Calculated properties

Ti3Cu2Al(010) surface [Pmmn], 4.2 Å thick layer by DFT-LDA => specific surface energy 2.31 J/m2
TiAu2 [I4/mmm] by GGA-PBEsol => cell length a 3.413 Å, unit-cell edge length c 8.457 Å, density 14.89 g/cm^3, average nearest-neighbour interatomic distance 2.788 Å, shortest interatomic distance 2.788 Å; vs lab value: a = 3.43, c = 8.538 Å (diffraction)